| formula | symmetry | method | remark | mean atomic volume [Å^3/atom] | experimental value |
|---|---|---|---|---|---|
| PbSnCdSe3 | C2 | hybrid DFT (HSE06) | - | 26.6 | - |
| AgInS$_3$Zn | P1 | DFT (PBEsol) | doubtful: it relaxed to a cell whose proportions differ from the given one's by over 8% | 22.2 | - |
| Cd4ZnSe2Te3 | R3m | Stillinger-Weber (force field) | - | 30.3 | - |
| Co$_6$Ge$_3$Mn$_2$V | Immm | DFT (PBEsol) | - | 11.4 | - |
| ordered Pt$_2$Ge$_{0.2}$Si$_{0.8}$ | C2/m | SevenNet-l3i5 (machine-learned potential) | - | 16.2 | - |
| NbW6 | C2/m | DFT (r2SCAN) | - | 16.2 | - |
| LaB7C | P-6m2 | MACE-MPA-0 (machine-learned potential) | - | 13.7 | - |
| GaY | Cmcm | DFT (LDA) | - | 22.4 | volume 23.79 Å³/atom (diffraction) |
| La3YNi4O10 | Pm | DFT (PBEsol) | - | 12.4 | - |
| In$_2$Ru | P4/mmm | hybrid DFT (HSE06) | - | 20.9 | - |
| Lu2CCl2 | C2/m | PBEsol+D3 | - | 19.0 | - |
| MgO$_3$Pd | R$\bar{3}$ | LDA+U | - | 10.3 | - |